First-principles data

## FeO (I41md)
r2SCAN+U results
E_form: -1.20 eV/atom
experiment: FeO (wüstite, Fm-3m): formation enthalpy = -272 kJ/mol (298.15 K, actual composition about Fe0.95O)

## Au-Ga-Bi compound AuGaBi (Cmce, orthorhombic)
DFT-r2SCAN results
E_form: -0.05 eV/atom

## LiNiAc2O6 (lithium nickel actinium oxide) (Fm-3m, cubic)
DFT-r2SCAN results
E_form: -2.51 eV/atom

## CsMnHP3O10 (C2, monoclinic)
r2SCAN+U results
E_form: -2.33 eV/atom

## Ti2VO5 (C2/c)
r2SCAN+U results
E_form: -3.04 eV/atom

## Pd3Se2S4 (P21/c)
DFT-r2SCAN results
E_form: -0.33 eV/atom

## NaPbIF2 (I4mm, tetragonal)
HSE06+D3 results
E_form: -2.08 eV/atom

## LiScBr4 (lithium scandium bromide) (P2/m, monoclinic)
r2SCAN+rVV10 results
E_form: -1.84 eV/atom

## Ni7B3 (nickel boride) (P6_3mc, hexagonal)
DFT-PBEsol results
E_form: -0.31 eV/atom

## cubic NO2 (Im-3, cubic)
r2SCAN+D4 results
E_form: -0.21 eV/atom

## ordered Zr0.5Ti0.5O2 (P2/c, monoclinic)
DFT-r2SCAN results
E_form: -3.53 eV/atom
experiment: Zr0.5Ti0.5O2 (orthorhombic alpha-PbO2 type, disordered, Pbcn): formation enthalpy = -3.481 eV/atom (powder, 298 K, oxide-melt solution calorimetry with tabulated oxide enthalpies)

## Cd3ZnTe2Se2 (P2_1, monoclinic)
DFT-r2SCAN results
E_form: -0.66 eV/atom